Crystal; Space group; Case; Method; Remark; Result; experiment
Mn2ZnAs2; P-3m1; -; optB88-vdW; in its own antiferromagnetic order; magnetization M 0.0 μ_B/atom; -
triphylite (LiFePO4); -; -; PBEsol; -; "unit-cell edge length a 10.217 Å; b-axis lattice constant 5.975 Å"; a = 10.33, b = 6.006, c = 4.69 Å (olivine, single crystal, 300 K, Pnma setting, powder XRD, on the paper's own axes)
Y2Mo4O15; P21/c; on the r2SCAN structure; DD-r2SCANH with spin-orbit coupling; -; calculated Eg (direct) 6.26 eV; -
2H-WSe2; -; -; r2SCAN+rVV10; the highest of several in any direction; LO phonon frequency at Γ 309 cm^-1; -
rock-salt RbH; -; -; revPBE+D3; -; enthalpy of formation -0.2 eV/atom; formation enthalpy -55 kJ/mol (rock salt, 298 K)
B2 LuIr; Pm-3m; -; PBE; -; unit-cell edge length a 3.360 Å; a = 3.332 Å (CsCl type)
rock-salt TiC; Fm-3m; -; B3LYP; -; cell volume per atom 10 A^3/atom; volume 10.13 Å³/atom (diffraction)
A15 Ti3Au; -; -; r2SCAN+D3; in its own antiferromagnetic order; magnetization M 0.0 μ_B/atom; -